Relaxed structures from a DFT study of interstitial N in HfS2 (P-3m1)

They can include metastable forms and reference structures, such as a clean host or a free molecule. Learned potentials proposed many of the starting structures, and made any amorphous part.

A periodic cell (Hf18NS36, atomic moments summing to 0.7 μB), relaxed in r2SCAN+rVV10 with forces of up to 0.33 eV/Å left:
55
Lattice="10.8913 0 0 5.4457 9.4321 0 0 0 11.7602" pbc="T T T"
Hf 3.714 0.019 0
Hf 7.328 0.003 0.041
Hf 7.337 6.286 0.022
Hf 0.122 0.091 0.162
Hf 9.248 3.136 0.163
N 11.219 2.248 0.769
S 12.785 5.16 1.344
S 3.637 2.148 1.35
S 5.513 5.241 1.433
S 10.96 8.38 1.44
S 7.25 2.1 1.469
S 9.195 5.258 1.485
S 14.552 8.307 1.47
S 7.365 8.411 1.489
S 10.386 1.752 2.098
S 9.075 7.301 4.447
S 1.791 1.015 4.476
S 5.453 1.006 4.467
S 9.045 0.999 4.542
S 3.625 4.149 4.462
S 7.273 4.139 4.463
S 10.879 4.13 4.479
S 5.439 7.321 4.465
S 12.7 7.314 4.47
Hf 1.819 3.111 5.92
Hf 5.446 3.109 5.885
Hf 3.63 6.246 5.878
Hf 7.256 6.244 5.867
Hf 10.885 6.251 5.879
Hf 9.076 9.395 5.875
Hf 12.676 9.382 5.949
Hf 9.059 3.114 5.961
Hf 5.443 9.382 5.955
S 3.634 2.048 7.319
S 5.448 5.206 7.309
S 9.069 5.224 7.325
S 12.701 5.212 7.318
S 7.274 8.334 7.322
S 10.865 8.332 7.338
S 7.239 2.062 7.357
S 10.893 2.063 7.356
S 14.512 8.329 7.35
S 3.777 4.233 10.235
S 1.91 0.953 10.253
S 5.541 1.041 10.328
S 10.89 4.258 10.251
S 9.139 7.339 10.347
S 12.787 7.366 10.322
S 9.177 1.065 10.444
S 7.411 4.194 10.393
S 5.556 7.403 10.39
Hf 1.901 3.152 11.509
Hf 5.55 3.156 11.726
Hf 3.727 6.317 11.73
Hf 10.982 6.289 11.74

A periodic cell (Hf18NS36, charge -1), relaxed in r2SCAN+rVV10 with forces of up to 0.16 eV/Å left:
55
Lattice="10.8913 0 0 5.4457 9.4321 0 0 0 11.7602" pbc="T T T"
Hf 7.287 0.064 0
Hf 5.444 3.23 0.021
Hf 9.121 3.227 0.031
Hf 10.926 6.371 0.062
Hf 14.554 6.382 0.059
Hf 12.725 3.184 0.303
S 7.289 8.464 1.327
S 7.287 2.152 1.423
S 5.51 5.32 1.448
S 9.079 5.32 1.449
S 10.859 8.529 1.352
S 14.615 8.532 1.355
S 3.763 2.127 1.531
S 10.812 2.12 1.533
S 12.754 5.423 1.563
S 1.852 1.029 4.403
S 5.499 1.026 4.42
S 9.097 1.024 4.42
S 7.298 4.143 4.401
S 3.669 4.171 4.428
S 10.927 4.171 4.429
S 5.465 7.304 4.396
S 9.129 7.305 4.397
S 12.744 7.32 4.439
Hf 1.853 3.12 5.846
Hf 7.298 6.241 5.794
Hf 5.474 9.405 5.809
Hf 9.124 9.407 5.809
Hf 5.482 3.116 5.855
Hf 9.113 3.115 5.855
Hf 3.666 6.262 5.861
Hf 10.93 6.264 5.861
Hf 12.743 9.407 5.871
S 7.298 8.325 7.212
S 3.664 2.056 7.266
S 7.296 2.076 7.29
S 10.929 2.059 7.264
S 5.496 5.217 7.269
S 9.1 5.216 7.268
S 12.741 5.21 7.289
S 10.91 8.364 7.284
S 14.575 8.363 7.282
S 1.841 0.438 9.681
S 5.47 1.164 10.287
S 9.11 1.168 10.287
S 7.292 4.23 10.334
S 5.424 7.296 10.3
S 9.173 7.303 10.319
S 12.74 7.394 10.348
S 3.586 4.239 10.443
S 10.993 4.239 10.454
N 1.849 1.474 11.013
Hf 3.522 0.167 11.549
Hf 0.159 0.165 11.558
Hf 7.29 6.361 11.7

A periodic cell (Hf18NS36, charge +1), relaxed in HSE06 with forces of up to 0.18 eV/Å left:
55
Lattice="10.8913 0 0 5.4457 9.4321 0 0 0 11.7602" pbc="T T T"
Hf 7.203 0.072 0.044
Hf 5.373 3.229 0.038
Hf 10.81 6.359 0
Hf 3.575 0.096 0.089
Hf 8.989 3.224 0.084
Hf 12.625 3.205 0.135
Hf 7.17 6.374 0.06
Hf 14.442 6.371 0.068
S 7.112 8.516 1.392
S 14.52 8.52 1.386
S 10.772 2.108 1.455
S 3.567 2.166 1.528
S 7.174 2.159 1.489
S 5.367 5.314 1.498
S 9.011 5.336 1.475
S 12.607 5.332 1.5
S 10.799 8.465 1.47
S 1.885 1.006 4.499
S 5.567 1.006 4.481
S 3.738 4.127 4.514
S 7.386 4.082 4.522
S 9.179 7.238 4.474
S 5.532 7.254 4.482
S 12.8 7.264 4.508
S 9.202 1.034 4.564
S 10.97 4.052 4.6
Hf 9.199 9.359 5.845
Hf 1.974 3.097 5.941
Hf 7.351 6.205 5.908
Hf 5.551 9.319 5.896
Hf 12.8 9.357 5.933
Hf 5.528 3.074 5.972
Hf 9.095 3.108 6.02
Hf 3.723 6.232 5.958
Hf 10.99 6.223 5.953
S 7.383 8.288 7.309
S 3.74 1.986 7.364
S 7.332 2.009 7.41
S 5.546 5.18 7.371
S 9.153 5.198 7.4
S 12.806 5.177 7.385
S 10.966 8.33 7.354
S 14.625 8.332 7.369
S 11.109 1.949 7.566
S 1.318 0.744 9.337
S 8.911 1.189 10.305
S 5.362 7.315 10.324
S 5.33 1.129 10.372
S 3.523 4.242 10.405
S 10.841 4.232 10.388
S 7.188 4.271 10.385
S 12.634 7.406 10.366
S 8.982 7.456 10.365
N 1.753 1.27 10.803
Hf 10.857 0.143 11.513

A periodic cell (Hf18NS36, net moment 1 μB), relaxed in HSE06 with forces of up to 0.24 eV/Å left:
55
Lattice="10.8913 0 0 5.4457 9.4321 0 0 0 11.7602" pbc="T T T"
Hf 10.878 6.322 0.041
Hf 7.269 0.035 0.071
Hf 5.438 3.189 0.064
Hf 9.065 3.177 0.071
Hf 7.237 6.33 0.063
Hf 14.509 6.344 0.086
Hf 3.618 0.073 0.197
Hf 1.824 3.158 0.219
S 14.572 8.466 1.427
S 7.25 2.128 1.5
S 10.819 2.092 1.508
S 5.433 5.28 1.507
S 9.067 5.283 1.482
S 12.685 5.316 1.54
S 7.188 8.4 1.49
S 10.904 8.407 1.526
S 3.683 2.164 1.626
S 1.845 1.024 4.441
S 9.074 1.023 4.449
S 7.271 4.149 4.445
S 5.456 7.284 4.447
S 5.485 1.025 4.468
S 3.662 4.175 4.474
S 10.912 4.17 4.464
S 9.108 7.297 4.457
S 12.733 7.306 4.483
Hf 5.458 9.397 5.829
Hf 1.846 3.121 5.875
Hf 5.467 3.113 5.915
Hf 9.082 3.122 5.879
Hf 7.284 6.236 5.869
Hf 3.653 6.259 5.922
Hf 10.917 6.259 5.913
Hf 9.113 9.402 5.866
Hf 12.73 9.397 5.915
S 3.647 2.058 7.322
S 7.287 2.071 7.339
S 10.903 2.062 7.291
S 5.479 5.21 7.341
S 9.092 5.206 7.33
S 12.727 5.198 7.343
S 7.276 8.338 7.274
S 10.903 8.358 7.34
S 14.566 8.368 7.333
S 1.407 0.737 9.562
S 9.01 1.122 10.348
S 5.374 1.075 10.425
S 3.572 4.19 10.441
S 7.246 4.226 10.389
S 10.939 4.183 10.427
S 5.421 7.292 10.357
S 9.055 7.443 10.421
S 12.692 7.371 10.384
N 1.946 1.199 11.052
Hf 0.087 0.099 11.628

A periodic cell (Hf18NS36, charge -1), relaxed in HSE06 with forces of up to 0.23 eV/Å left:
55
Lattice="10.8913 0 0 5.4457 9.4321 0 0 0 11.7602" pbc="T T T"
Hf 7.338 0.012 0.063
Hf 10.987 0.17 0.21
Hf 9.3 3.092 0.207
N 11.278 2.283 0.761
S 3.65 2.153 1.307
S 12.798 5.176 1.306
S 5.515 5.245 1.406
S 10.941 8.379 1.43
S 7.214 2.099 1.459
S 9.195 5.274 1.474
S 14.532 8.291 1.456
S 7.38 8.418 1.474
S 10.369 1.76 2.08
S 1.802 0.997 4.493
S 5.449 0.992 4.491
S 9.041 0.987 4.548
S 3.618 4.145 4.472
S 7.27 4.136 4.482
S 10.879 4.139 4.495
S 5.441 7.311 4.474
S 9.074 7.297 4.466
S 12.696 7.302 4.49
Hf 1.811 3.095 5.917
Hf 5.438 3.1 5.9
Hf 3.631 6.244 5.894
Hf 7.257 6.246 5.888
Hf 10.88 6.242 5.903
Hf 5.446 9.378 5.949
Hf 9.069 9.384 5.907
Hf 9.068 3.105 5.954
Hf 12.678 9.372 5.968
S 3.629 2.048 7.335
S 5.448 5.199 7.321
S 9.061 5.212 7.342
S 12.704 5.2 7.328
S 7.266 8.326 7.342
S 10.892 2.05 7.361
S 7.24 2.06 7.362
S 10.862 8.324 7.361
S 14.519 8.323 7.36
S 1.906 0.94 10.229
S 3.8 4.252 10.207
S 10.872 4.274 10.226
S 5.553 1.035 10.307
S 9.144 7.341 10.329
S 12.781 7.381 10.307
S 9.162 1.062 10.441
S 7.448 4.184 10.405
S 5.561 7.45 10.405
Hf 1.856 3.137 11.451
Hf 3.711 0.035 11.734
Hf 5.544 3.167 11.693
Hf 3.726 6.311 11.694
Hf 10.989 6.293 11.735
Hf 7.335 6.3 11.759

A periodic cell (Hf18NS36, net moment 1 μB), relaxed in HSE06 with forces of up to 0.62 eV/Å left:
55
Lattice="10.8913 0 0 5.4457 9.4321 0 0 0 11.7602" pbc="T T T"
Hf 7.335 0.027 0.021
Hf 7.352 6.277 0.013
Hf 0.136 0.058 0.061
Hf 9.264 3.121 0.187
N 11.221 2.227 0.774
S 3.644 2.153 1.321
S 12.785 5.176 1.328
S 5.509 5.25 1.412
S 10.959 8.391 1.419
S 14.58 8.358 1.442
S 7.224 2.103 1.453
S 9.197 5.281 1.479
S 7.359 8.422 1.453
S 10.372 1.77 2.103
S 1.797 1.006 4.48
S 5.454 0.997 4.473
S 9.047 0.995 4.532
S 3.626 4.146 4.459
S 7.272 4.136 4.468
S 10.88 4.121 4.468
S 5.441 7.314 4.47
S 9.079 7.297 4.457
S 12.702 7.309 4.469
Hf 1.822 3.103 5.912
Hf 5.444 3.102 5.887
Hf 3.626 6.243 5.883
Hf 7.258 6.241 5.878
Hf 10.893 6.239 5.88
Hf 5.448 9.381 5.948
Hf 9.074 9.393 5.889
Hf 9.064 3.108 5.95
Hf 12.679 9.376 5.951
S 3.634 2.051 7.325
S 5.444 5.2 7.312
S 9.076 5.217 7.328
S 12.703 5.2 7.321
S 7.272 8.329 7.331
S 10.865 8.321 7.339
S 14.516 8.326 7.349
S 7.243 2.057 7.354
S 10.896 2.06 7.351
S 1.911 0.968 10.222
S 3.773 4.254 10.225
S 10.88 4.265 10.248
S 5.541 1.05 10.3
S 9.139 7.346 10.328
S 12.793 7.38 10.315
S 9.169 1.087 10.417
S 7.432 4.188 10.392
S 5.56 7.401 10.36
Hf 1.879 3.155 11.497
Hf 3.728 0.029 11.742
Hf 5.545 3.166 11.703
Hf 3.718 6.308 11.72
Hf 10.982 6.302 11.718

A periodic cell (Hf18NS36, charge -3), relaxed in HSE06:
55
Lattice="10.8913 0 0 5.4457 9.4321 0 0 0 11.7602" pbc="T T T"
Hf 10.889 0.006 1.005
S 3.657 2.12 1.381
S 7.221 2.122 1.374
S 5.441 5.209 1.379
S 9.08 5.252 1.367
S 12.685 5.253 1.379
S 10.885 8.372 1.386
S 10.893 2.486 1.541
S 7.591 8.205 1.539
S 14.186 8.199 1.547
N 0.004 0 2.937
S 2.155 1.236 4.328
S 8.751 1.231 4.334
S 5.45 6.949 4.331
S 5.456 1.066 4.492
S 3.656 4.183 4.494
S 7.264 4.186 4.503
S 10.897 4.227 4.494
S 9.116 7.311 4.492
S 12.682 7.313 4.499
Hf 5.454 9.429 4.869
Hf 1.816 3.125 5.913
Hf 5.455 3.143 5.918
Hf 9.092 3.117 5.918
Hf 3.654 6.311 5.922
Hf 7.253 6.309 5.917
Hf 10.895 6.282 5.948
Hf 9.065 9.426 5.912
Hf 12.739 9.429 5.922
S 10.904 1.901 7.049
S 7.106 8.482 7.052
S 14.69 8.476 7.071
S 12.73 5.226 7.347
S 10.898 8.401 7.349
S 3.639 2.092 7.374
S 7.271 2.096 7.379
S 5.46 5.24 7.377
S 9.069 5.229 7.351
S 5.445 1.036 10.285
S 3.606 4.215 10.281
S 7.266 4.204 10.287
S 10.888 4.2 10.259
S 9.069 7.342 10.255
S 12.705 7.339 10.254
S 1.653 0.959 10.565
S 9.233 0.952 10.581
S 5.436 7.536 10.584
Hf 3.605 0.008 11.714
Hf 7.275 0.001 11.718
Hf 9.091 3.127 11.715
Hf 12.692 3.124 11.713
Hf 5.434 3.155 11.685
Hf 7.247 6.32 11.716
Hf 10.889 6.3 11.716
Hf 14.524 6.312 11.719

A periodic cell (Hf18NS36, charge -2, net moment 1 μB), relaxed in HSE06 with forces of up to 0.11 eV/Å left:
55
Lattice="10.8913 0 0 5.4457 9.4321 0 0 0 11.7602" pbc="T T T"
Hf 0.096 0.062 0.899
S 3.75 2.172 1.392
S 7.329 2.184 1.402
S 5.551 5.266 1.405
S 9.182 5.306 1.395
S 12.787 5.303 1.402
S 10.984 8.425 1.405
S 11.015 2.502 1.551
S 7.667 8.295 1.55
S 14.332 8.279 1.602
N 0.001 0.001 2.937
S 8.672 1.14 4.323
S 2.01 1.156 4.272
S 5.327 6.934 4.325
S 5.357 1.005 4.463
S 3.556 4.131 4.475
S 7.159 4.129 4.481
S 10.789 4.173 4.471
S 9.013 7.255 4.466
S 12.589 7.269 4.478
Hf 16.244 9.375 4.975
Hf 5.34 3.071 5.897
Hf 8.978 3.067 5.903
Hf 12.6 3.081 5.877
Hf 7.152 6.241 5.898
Hf 10.798 6.233 5.913
Hf 14.427 6.254 5.918
Hf 8.974 9.366 5.874
Hf 12.627 9.369 5.914
S 10.806 1.835 7.023
S 6.998 8.439 7.022
S 14.586 8.423 7.074
S 3.519 2.026 7.338
S 5.359 5.18 7.35
S 8.975 5.177 7.328
S 12.618 5.161 7.329
S 10.783 8.345 7.331
S 7.171 2.042 7.359
S 5.559 1.095 10.306
S 3.72 4.277 10.302
S 7.37 4.259 10.305
S 10.982 4.253 10.277
S 9.172 7.391 10.278
S 12.822 7.406 10.296
S 1.754 1.015 10.559
S 9.344 0.999 10.611
S 5.534 7.6 10.613
Hf 3.712 0.068 11.719
Hf 1.91 3.186 11.714
Hf 5.542 3.21 11.72
Hf 9.194 3.198 11.734
Hf 7.362 6.367 11.733
Hf 11.003 6.356 11.736
Hf 7.369 0.068 11.759
Hf 3.74 6.353 11.758

A periodic cell (Hf18NS36, charge +1), relaxed in DD-RSH-CAM with forces of up to 0.24 eV/Å left:
55
Lattice="10.8913 0 0 5.4457 9.4321 0 0 0 11.7602" pbc="T T T"
Hf 7.202 0.074 0.043
Hf 5.371 3.231 0.037
Hf 10.809 6.361 -0.001
Hf 3.571 0.097 0.082
Hf 8.987 3.225 0.086
Hf 12.622 3.203 0.126
Hf 7.167 6.375 0.063
Hf 14.44 6.372 0.068
S 7.109 8.52 1.391
S 14.52 8.522 1.385
S 10.772 2.106 1.452
S 3.563 2.168 1.526
S 7.17 2.159 1.492
S 5.364 5.316 1.502
S 9.009 5.338 1.478
S 12.604 5.331 1.498
S 10.794 8.468 1.469
S 1.885 1.007 4.499
S 5.57 1.007 4.478
S 3.739 4.125 4.513
S 7.39 4.079 4.524
S 9.18 7.236 4.47
S 5.535 7.253 4.482
S 12.801 7.261 4.505
S 9.207 1.037 4.568
S 10.971 4.047 4.603
Hf 9.201 9.357 5.843
Hf 1.977 3.096 5.946
Hf 7.354 6.204 5.91
Hf 5.555 9.317 5.901
Hf 12.803 9.356 5.932
Hf 5.53 3.073 5.974
Hf 9.097 3.108 6.029
Hf 3.726 6.23 5.959
Hf 10.99 6.221 5.952
S 7.387 8.289 7.316
S 3.743 1.982 7.368
S 7.333 2.006 7.415
S 5.549 5.18 7.375
S 9.156 5.2 7.407
S 12.808 5.178 7.389
S 10.968 8.33 7.354
S 14.626 8.33 7.373
S 11.118 1.946 7.579
S 1.325 0.748 9.337
S 8.907 1.193 10.3
S 5.36 7.313 10.319
S 5.328 1.132 10.367
S 3.522 4.243 10.399
S 10.836 4.233 10.384
S 7.186 4.273 10.384
S 12.632 7.408 10.363
S 8.977 7.457 10.361
N 1.744 1.268 10.796
Hf 10.856 0.144 11.504

A periodic cell (Hf18NS36, net moment 1 μB), relaxed in DD-RSH-CAM with forces of up to 0.13 eV/Å left:
55
Lattice="10.8913 0 0 5.4457 9.4321 0 0 0 11.7602" pbc="T T T"
Hf 10.882 6.321 0.039
Hf 7.271 0.035 0.068
Hf 5.441 3.187 0.06
Hf 9.067 3.175 0.07
Hf 7.24 6.329 0.062
Hf 14.512 6.343 0.084
Hf 3.619 0.072 0.201
Hf 1.826 3.153 0.216
S 14.575 8.465 1.427
S 7.253 2.126 1.501
S 10.821 2.09 1.51
S 5.435 5.278 1.507
S 9.07 5.281 1.482
S 12.688 5.313 1.541
S 7.188 8.397 1.494
S 10.907 8.405 1.528
S 3.687 2.164 1.629
S 1.843 1.025 4.437
S 9.07 1.025 4.446
S 7.268 4.15 4.442
S 5.455 7.284 4.445
S 5.482 1.027 4.466
S 3.66 4.176 4.472
S 10.91 4.172 4.463
S 9.104 7.298 4.455
S 12.73 7.307 4.482
Hf 5.455 9.399 5.828
Hf 1.843 3.122 5.875
Hf 5.465 3.115 5.915
Hf 9.079 3.124 5.879
Hf 7.281 6.236 5.87
Hf 3.65 6.26 5.924
Hf 10.915 6.26 5.915
Hf 9.111 9.405 5.866
Hf 12.727 9.398 5.916
S 3.645 2.06 7.325
S 7.285 2.072 7.342
S 10.901 2.063 7.293
S 5.476 5.212 7.345
S 9.09 5.207 7.335
S 12.725 5.198 7.346
S 7.273 8.341 7.277
S 10.9 8.36 7.344
S 14.564 8.37 7.335
S 1.419 0.748 9.571
S 9.012 1.121 10.344
S 5.374 1.072 10.421
S 3.573 4.187 10.436
S 7.249 4.225 10.385
S 10.942 4.18 10.424
S 5.424 7.291 10.352
S 9.057 7.444 10.419
S 12.694 7.37 10.379
N 1.945 1.192 11.058
Hf 0.09 0.098 11.627

A periodic cell (Hf18NS36, charge -1), relaxed in DD-RSH-CAM with forces of up to 0.32 eV/Å left:
55
Lattice="10.8913 0 0 5.4457 9.4321 0 0 0 11.7602" pbc="T T T"
Hf 7.335 6.3 -0.001
Hf 7.34 0.013 0.065
Hf 10.988 0.17 0.212
Hf 9.3 3.092 0.21
N 11.273 2.28 0.76
S 3.648 2.155 1.309
S 12.799 5.174 1.308
S 5.514 5.244 1.408
S 10.942 8.379 1.434
S 7.214 2.099 1.465
S 9.195 5.277 1.477
S 14.533 8.29 1.461
S 7.383 8.417 1.477
S 10.372 1.762 2.079
S 1.8 0.998 4.489
S 5.45 0.992 4.487
S 9.043 0.989 4.542
S 3.619 4.144 4.468
S 7.27 4.136 4.478
S 10.878 4.137 4.491
S 5.44 7.311 4.471
S 9.075 7.297 4.463
S 12.696 7.304 4.487
Hf 1.812 3.096 5.916
Hf 5.438 3.1 5.899
Hf 3.63 6.243 5.893
Hf 7.257 6.246 5.887
Hf 10.88 6.242 5.902
Hf 5.446 9.379 5.949
Hf 9.069 9.385 5.906
Hf 9.068 3.105 5.955
Hf 12.68 9.374 5.969
S 3.629 2.048 7.339
S 5.447 5.199 7.324
S 9.062 5.212 7.345
S 12.704 5.2 7.332
S 7.266 8.325 7.345
S 7.24 2.061 7.365
S 10.893 2.051 7.364
S 10.863 8.325 7.364
S 14.519 8.322 7.362
S 1.904 0.936 10.226
S 3.797 4.25 10.206
S 10.867 4.275 10.224
S 5.555 1.035 10.304
S 9.145 7.341 10.326
S 12.782 7.383 10.305
S 9.162 1.062 10.439
S 7.45 4.183 10.402
S 5.562 7.452 10.402
Hf 1.85 3.134 11.452
Hf 3.712 0.036 11.734
Hf 5.545 3.166 11.693
Hf 3.727 6.312 11.694
Hf 10.989 6.293 11.736

A periodic cell (Hf18NS36, net moment 1 μB), relaxed in DD-RSH-CAM with forces of up to 0.28 eV/Å left:
55
Lattice="10.8913 0 0 5.4457 9.4321 0 0 0 11.7602" pbc="T T T"
Hf 0.132 0.049 0.033
Hf 7.336 0.023 0.019
Hf 7.354 6.279 0.018
Hf 9.26 3.118 0.204
N 11.2 2.212 0.78
S 3.64 2.151 1.329
S 12.786 5.171 1.341
S 5.508 5.246 1.418
S 10.953 8.388 1.427
S 14.59 8.365 1.442
S 7.218 2.095 1.462
S 9.192 5.285 1.492
S 7.347 8.427 1.455
S 10.395 1.808 2.117
S 9.078 7.299 4.446
S 1.801 1.008 4.477
S 5.455 0.999 4.465
S 9.053 0.997 4.527
S 3.626 4.146 4.453
S 7.275 4.136 4.463
S 10.882 4.123 4.463
S 5.441 7.314 4.464
S 12.704 7.309 4.459
Hf 1.823 3.105 5.914
Hf 5.446 3.104 5.886
Hf 3.629 6.243 5.881
Hf 7.259 6.243 5.876
Hf 10.893 6.243 5.873
Hf 5.45 9.384 5.949
Hf 9.077 9.393 5.886
Hf 12.683 9.378 5.946
Hf 9.068 3.107 5.952
S 3.638 2.053 7.329
S 5.446 5.201 7.317
S 9.079 5.219 7.33
S 12.703 5.206 7.324
S 7.277 8.328 7.335
S 10.869 8.321 7.338
S 7.243 2.058 7.358
S 10.9 2.061 7.363
S 14.516 8.325 7.353
S 1.91 0.973 10.21
S 3.766 4.25 10.221
S 5.538 1.048 10.293
S 10.874 4.258 10.254
S 9.138 7.343 10.322
S 5.558 7.395 10.347
S 12.791 7.37 10.313
S 9.158 1.088 10.406
S 7.439 4.183 10.395
Hf 1.882 3.159 11.502
Hf 3.725 0.026 11.738
Hf 5.542 3.163 11.702
Hf 3.716 6.305 11.727
Hf 10.98 6.298 11.727

A periodic cell (Hf18NS36, charge -3), relaxed in DD-RSH-CAM:
55
Lattice="10.8913 0 0 5.4457 9.4321 0 0 0 11.7602" pbc="T T T"
Hf 10.889 0.006 1.009
S 3.657 2.12 1.382
S 7.221 2.122 1.376
S 5.441 5.209 1.381
S 9.079 5.252 1.37
S 12.686 5.254 1.383
S 10.886 8.372 1.39
S 10.893 2.49 1.547
S 7.594 8.204 1.544
S 14.184 8.198 1.552
N 0.004 0 2.937
S 2.158 1.238 4.322
S 8.748 1.233 4.328
S 5.45 6.945 4.325
S 5.456 1.066 4.487
S 3.656 4.182 4.49
S 7.264 4.186 4.5
S 10.897 4.226 4.493
S 9.115 7.311 4.49
S 12.681 7.314 4.497
Hf 5.454 9.429 4.865
Hf 1.816 3.123 5.914
Hf 5.455 3.143 5.916
Hf 9.092 3.116 5.919
Hf 3.654 6.311 5.923
Hf 7.252 6.31 5.917
Hf 9.064 9.427 5.913
Hf 12.739 9.43 5.923
Hf 10.895 6.282 5.951
S 10.904 1.895 7.05
S 7.101 8.486 7.053
S 14.696 8.479 7.071
S 3.64 2.093 7.378
S 7.27 2.097 7.383
S 5.459 5.239 7.381
S 9.068 5.228 7.356
S 12.731 5.225 7.351
S 10.898 8.403 7.353
S 5.445 1.034 10.28
S 3.605 4.216 10.277
S 7.267 4.205 10.282
S 10.887 4.201 10.255
S 9.071 7.34 10.252
S 12.704 7.339 10.251
S 9.238 0.948 10.581
S 1.649 0.956 10.565
S 5.436 7.542 10.584
Hf 3.606 0.007 11.713
Hf 7.275 0.002 11.718
Hf 9.091 3.126 11.715
Hf 12.692 3.125 11.712
Hf 5.435 3.155 11.683
Hf 7.247 6.32 11.715
Hf 10.889 6.3 11.718
Hf 14.524 6.313 11.719

A periodic cell (Hf18NS36, charge -2, net moment 1 μB), relaxed in DD-RSH-CAM:
55
Lattice="10.8913 0 0 5.4457 9.4321 0 0 0 11.7602" pbc="T T T"
Hf 0.095 0.061 0.9
S 3.749 2.171 1.393
S 7.33 2.183 1.404
S 5.551 5.266 1.407
S 9.18 5.305 1.398
S 12.787 5.303 1.405
S 10.984 8.426 1.409
S 11.015 2.504 1.555
S 7.669 8.294 1.554
S 14.328 8.277 1.603
N 0.002 0.002 2.937
S 8.671 1.142 4.318
S 2.014 1.158 4.27
S 5.327 6.932 4.32
S 5.357 1.006 4.46
S 3.555 4.131 4.471
S 7.161 4.13 4.477
S 10.789 4.172 4.47
S 9.012 7.256 4.466
S 12.59 7.269 4.478
Hf 16.246 9.376 4.973
Hf 5.341 3.072 5.896
Hf 8.978 3.067 5.905
Hf 12.602 3.08 5.879
Hf 7.152 6.241 5.9
Hf 10.798 6.233 5.915
Hf 14.429 6.253 5.92
Hf 8.974 9.367 5.876
Hf 12.627 9.37 5.916
S 10.806 1.831 7.026
S 6.994 8.441 7.025
S 14.591 8.426 7.075
S 3.522 2.028 7.344
S 8.975 5.177 7.334
S 12.619 5.161 7.334
S 10.783 8.346 7.336
S 7.17 2.043 7.363
S 5.36 5.18 7.355
S 5.559 1.094 10.3
S 3.72 4.277 10.297
S 7.369 4.258 10.299
S 10.981 4.254 10.272
S 9.172 7.391 10.274
S 12.819 7.405 10.291
S 1.749 1.012 10.558
S 9.348 0.997 10.608
S 5.534 7.604 10.61
Hf 3.712 0.067 11.718
Hf 1.909 3.186 11.712
Hf 5.542 3.209 11.718
Hf 9.193 3.197 11.732
Hf 7.362 6.367 11.731
Hf 11.002 6.355 11.737
Hf 7.369 0.068 11.757
Hf 3.739 6.354 11.756

A periodic cell (Hf18NS36, charge -1), relaxed in HSE06 with forces of up to 0.12 eV/Å left:
55
Lattice="10.8913 0 0 5.4457 9.4321 0 0 0 11.7602" pbc="T T T"
Hf 5.447 3.229 0.018
Hf 9.12 3.228 0.028
Hf 10.927 6.372 0.07
Hf 14.554 6.383 0.068
Hf 12.726 3.181 0.301
S 7.291 8.465 1.329
S 7.288 2.153 1.427
S 10.856 8.535 1.355
S 14.62 8.538 1.357
S 3.767 2.121 1.529
S 10.81 2.117 1.531
S 5.514 5.32 1.452
S 9.075 5.32 1.453
S 12.754 5.422 1.571
S 1.851 1.03 4.399
S 5.499 1.024 4.417
S 9.094 1.024 4.418
S 7.297 4.141 4.4
S 3.668 4.172 4.426
S 10.925 4.172 4.427
S 5.465 7.303 4.393
S 9.129 7.304 4.394
S 12.743 7.321 4.438
Hf 1.852 3.12 5.846
Hf 7.298 6.24 5.794
Hf 5.474 9.405 5.809
Hf 9.122 9.406 5.809
Hf 5.481 3.115 5.856
Hf 9.112 3.115 5.856
Hf 3.666 6.263 5.862
Hf 10.929 6.265 5.863
Hf 12.742 9.408 5.874
S 7.297 8.325 7.216
S 3.663 2.056 7.27
S 7.295 2.078 7.295
S 10.929 2.058 7.268
S 5.495 5.216 7.274
S 9.099 5.216 7.274
S 12.742 5.21 7.293
S 10.909 8.364 7.289
S 14.575 8.363 7.286
S 1.841 0.432 9.68
S 5.476 1.167 10.278
S 9.106 1.172 10.279
S 7.293 4.232 10.327
S 5.419 7.296 10.297
S 9.178 7.301 10.314
S 12.74 7.39 10.35
S 3.583 4.243 10.443
S 10.994 4.24 10.453
N 1.85 1.471 11.006
Hf 3.523 0.165 11.545
Hf 0.161 0.164 11.553
Hf 7.291 6.364 11.697
Hf 7.288 0.067 11.756

A periodic cell (Hf18NS36, charge -1), relaxed in DD-RSH-CAM with forces of up to 0.14 eV/Å left:
55
Lattice="10.8913 0 0 5.4457 9.4321 0 0 0 11.7602" pbc="T T T"
Hf 5.448 3.229 0.017
Hf 9.118 3.228 0.027
Hf 10.927 6.372 0.07
Hf 14.554 6.382 0.068
Hf 1.835 3.176 0.3
S 7.291 8.463 1.331
S 7.288 2.152 1.431
S 10.856 8.534 1.358
S 14.621 8.538 1.36
S 3.769 2.12 1.532
S 10.809 2.116 1.534
S 5.516 5.32 1.454
S 9.074 5.32 1.455
S 12.755 5.42 1.574
S 1.851 1.03 4.395
S 5.499 1.025 4.413
S 9.093 1.024 4.415
S 7.296 4.141 4.397
S 3.669 4.172 4.422
S 10.925 4.172 4.424
S 5.465 7.303 4.391
S 9.128 7.304 4.391
S 12.743 7.322 4.434
Hf 1.853 3.12 5.846
Hf 7.298 6.241 5.795
Hf 5.474 9.406 5.809
Hf 9.122 9.407 5.809
Hf 5.481 3.115 5.856
Hf 9.111 3.115 5.857
Hf 3.665 6.263 5.862
Hf 10.929 6.266 5.864
Hf 12.742 9.408 5.874
S 7.297 8.327 7.22
S 3.664 2.056 7.274
S 7.295 2.078 7.3
S 10.929 2.059 7.271
S 5.495 5.216 7.277
S 9.099 5.216 7.277
S 12.742 5.21 7.297
S 10.909 8.365 7.292
S 14.575 8.364 7.289
S 1.841 0.439 9.681
S 5.477 1.167 10.273
S 9.105 1.172 10.275
S 7.293 4.232 10.322
S 5.418 7.296 10.292
S 9.18 7.301 10.309
S 12.74 7.39 10.347
S 3.582 4.241 10.44
S 10.995 4.238 10.451
N 1.851 1.468 11.007
Hf 3.524 0.165 11.544
Hf 0.16 0.165 11.553
Hf 7.291 6.365 11.694
Hf 7.288 0.067 11.756
